Simulation summary

orthorhombic In2AlN3 (Cmc21, orthorhombic) | MACE-MPA-0 (machine-learned potential) | elastic-constant Debye temperature TD 454.5 K
hexagonal beryllium (P63/mmc, hexagonal), (11-20) surface, t_film = 6.8 Å | DFT-PBEsol (remark: doubtful: it includes the strain energy of another functional's geometry) | surface energy 2.27 J m-2 [measured: Be (hcp, P63/mmc): mean surface energy 1 J/m²]
Sb2S2BrI, 2D slab | LAK | CBM depth below vacuum 3.50 eV
trigonal In2GaSb3 (P3m1, trigonal), Cd-for-In substitution (site 1 of 2), sublattice concentration 1/8 | DFT-PBEsol | substitutional energy 0.38 eV
MgB2TiO6 (R-3) | MACE-MPA-0 (machine-learned potential) | K0 148 GPa
orthorhombic Cd5ZnP2BiAs (Amm2, orthorhombic) | PBE+D3 | DOS within ~0.4 eV of EF 0.120 states/eV per atom
trigonal TiWCN (P3m1, trigonal) | PET-MAD-S 1.6 (machine-learned potential) | wavenumber of the lowest-lying optical phonon at the Brillouin zone centre (negative if imaginary) 203.9 cm^-1
trigonal Ta3Pb3Se4S2 (P321, trigonal) | DFT-PBE (remark: doubtful) | DOS within ~0.4 eV of EF 0.358 states/eV per atom
trigonal La3YO6 (P3m1, trigonal), neutral O vacancy (site 6 of 6), pure-element reservoirs, 30-atom supercell | MACE-MPA-0 (machine-learned potential) | ΔEf 5.74 eV
tetragonal HfZrN2 (P4/mmm, tetragonal), (110) surface, t_film = 6.8 Å | DFT-PBEsol | work function 2.32 eV
trigonal TaSiC2 (P3m1, trigonal), neutral Si vacancy (site 3 of 3), pure-element reservoirs, 36-atom supercell | MACE-MPA-0 (machine-learned potential) | ΔEf 3.82 eV
MgO (Fm-3m), (110) surface, 10.4 Å film | DFT-PBEsol | calculated minimum direct band gap 2.108 eV [measured: bulk MgO (Fm-3m): band gap 7.83 eV]
M'-YTaO4 (P2/c) | MACE-MPA-0+D3(BJ) (machine-learned potential) | formation energy per atom -3.48 eV/atom [measured: formation enthalpy -2067 kJ/mol, or -3.571 eV/atom (M' monoclinic, powder, 298 K, oxide melt solution calorimetry with literature oxide enthalpies)]
monoclinic HfTa2Nb2C5 (Cm, monoclinic), neutral C vacancy (site 5 of 5), 30-atom host supercell | DFT-PBE | DOS within ~0.4 eV of EF 0.342 states/eV per atom
anatase hafnium oxide, (110) surface, t_film = 4.2 Å | DFT-PBE | ionisation energy 5.34 eV
monoclinic In2SeS2 (Cc, monoclinic), Cl-for-Se substitution, dopant: Cl, 25% | DFT-r2SCAN | total magnetization of the cell 0.926 μ_B | max. atomic spin moment ms 0.205 μ_B
cubic AgSe (F-43m, cubic), (110) surface, t_film = 10.3 Å | DFT-PBEsol | surface energy 0.32 J m-2
Hf2VSe6 (C2/m), sheet, 1 layer | PBE+D3(BJ) | total magnetic moment per atom 0.14 Bohr magnetons per atom
trigonal In4As3Sb (P3m1, trigonal), (11-20) surface, t_film = 4.4 Å | PBE+D3(BJ) | ionisation energy 5.11 eV
monoclinic HfSnS2Se2 (Pm, monoclinic) | PBE+D3(BJ) | mean interlayer spacing ⟨d⟩ 5.967 Å
Cu3Al2, (001) film, about 8 Å thick ({210} on the underlying cubic axes), with Sn for the outermost Al | DFT-PBE | work function 4.30 eV
HfNbZr2Ti2N6 (Amm2) | RPBE | volume per atom 11.3 A^3/atom
orthorhombic Cd3SeTe2 (Imm2, orthorhombic), (010) surface, t_film = 6.9 Å | HSE06@PBE | CBM depth below vacuum 3.75 eV
rhombohedral InGaTe2 (R-3m, rhombohedral), (11-20) surface, t_film = 6.3 Å | PET-MAD-S 1.6 (machine-learned potential) | surface energy 0.33 J m-2